Calculated properties

* BaRa2Al3Si3H3 (R3): DFT-PBEsol formation enthalpy -0.42 eV/atom
* YGaSe3 (Pnma): SCAN0 computed band gap 2.19 eV
* YAgSSe (P21), at 8 GPa: AM05 CBM effective mass 0.55 m_0
* Na2LiSbS4 (I-4): DFT (LDA) directional harmonic mean hole mass ⟨1/mh*⟩⁻¹ 1.450 m_0
* InGaPSb (R3m), +3% uniaxial strain along [11-20]: DFT-PBEsol strain-induced change in total energy 5.032 meV atom⁻¹, stress along the uniaxial loading direction (positive for tension) 1.931 GPa
* Cs2NaSmCl6 (Fm-3m), at 8 GPa: DFT-r2SCAN mean atomic volume 25.7 Å^3/atom
* C10H6F2AuI4N2 (P-1): rev-vdW-DF2 (remark: doubtful: it includes the strain energy of another functional's geometry) formation enthalpy -0.05 eV/atom
* VMo2 (I4/mmm): DFT-PBEsol electronic DOS in a window of about ±0.2 eV centered on the Fermi energy 0.518 states/eV per atom, average band velocity magnitude at EF 6.782 10⁵ m/s
* CaFeSi2O6 hedenbergite, spins alternating (001) planes: PBEsol+U total magnetic moment per atom 0.00 μ_B/atom
* Co2ZrSi2 (I4/mmm): PBEsol+DMFT largest persistent d-electron local moment in the paramagnet 0.109 Bohr magnetons, largest equal-time local magnetic moment of any d shell 1.354 Bohr magnetons, quasiparticle mass enhancement 1/Z 1.230
* TaWN2 (Imm2): BEEF-vdW electronic DOS in a window of about ±0.2 eV centered on the Fermi energy 0.372 states/eV per atom
* Na4ZnSb2 (R-3m): DFT-HSE06 formation enthalpy -0.43 eV/atom
* Sr3V2O8 (R-3m), +1% biaxial strain in the (10-10) plane: DFT-HSE06 mean atomic volume 14.3 Å^3/atom [measured: unstrained Sr3V2O8 (R-3m): volume = 14.10 Å³/atom (diffraction)]
* Al2B5N4P3 (R3m): r²SCAN+rVV10 mean atomic volume 9.7 Å^3/atom
* CuCo2GaTe4 (I-42m): TASK (remark: not the ground state; doubtful) electronic DOS in a window of about ±0.2 eV centered on the Fermi energy 0.774 states/eV per atom
* Li2CN2 (I4/mmm), -1% biaxial strain in the (001) plane: DFT (LDA) directional harmonic mean hole mass ⟨1/mh*⟩⁻¹ 1.029 m_0, strain-induced change in total energy 0.869 meV atom⁻¹, direction-averaged in-plane stress σip (positive for tension) -0.773 GPa
* C7H7N5O2S (P-1), at 3 GPa: HSE06+D3(BJ) computed Eg^dir 4.648 eV
* Ag4InSn2Sb (Pmm2): DFT-PBEsol mean atomic volume 21.2 Å^3/atom
* PbSnO3 (P4/mbm): DFT-PBEsol computed band gap 1.61 eV [measured: PbSnO3 (Fd-3m): band gap = 2.8 eV (powder, UV-vis diffuse reflectance)]
* Sn2S3Te (P3m1), +3% uniaxial strain along [1-100], other dimensions held: DFT (LDA) electronic DOS in a window of about ±0.2 eV centered on the Fermi energy 0.252 states/eV per atom
* InSc2Al4N7 (R3m), on the lattice of InGa2Al4N7: DFT-HSE06 computed Eg^dir 2.981 eV
* Pb5Ge2Sn3 (Imm2), +2% biaxial strain in the (010) plane, other dimensions held: DFT-PBEsol computed band gap 0.00 eV
* FeCo4In5 (P4/mmm): PET-OMat-S (machine-learned potential) lowest Γ-point phonon frequency excluding acoustic modes (imaginary reported as negative) 52.51 cm⁻¹
* Ga5Al3As8 (R3m), +1% uniaxial strain along [11-20]: PET-MAD-S 1.6 (machine-learned potential) strain-induced change in total energy 0.725 meV atom⁻¹, stress along the uniaxial loading direction (positive for tension) 1.023 GPa
* BiSb3S6 (C2/c): DFT-HSE06 (remark: doubtful: it includes the strain energy of another functional's geometry) formation enthalpy 0.09 eV/atom
* Mn2AlIn (P4/mmm): WC total magnetic moment per atom 1.37 μ_B/atom
* CaMgZn2Se4 (P1): MACE-MPA-0 (machine-learned potential) formation enthalpy -1.05 eV/atom
* Th2ZrO6 (P-3m1): DFT-PBEsol C33 312.4 GPa, C44 122.1 GPa, νH 0.302, polycrystalline longitudinal elastic wave velocity vl 6.106 km s⁻¹, polycrystalline shear wave velocity 3.251 km s⁻¹, ΘD (elastic) 457.8 K
* Fe2Pt3Ni2 (C2/m): DFT-PBEsol mean atomic volume 12.9 Å^3/atom
* Pd6HfGe4 (P-6m2), on the lattice of Ni6HfGe4: DFT-PBEsol computed band gap 0.00 eV
* ZrSiTe, 2D slab, +3% uniaxial strain along a shortest lattice vector: DFT-r2SCAN (remark: without LO-TO splitting) top zone-centre optical mode 337 cm⁻¹
* Cu2ZnGeS4 (Pmn21), at 12 GPa: DFT-r2SCAN mean atomic volume 16.6 Å^3/atom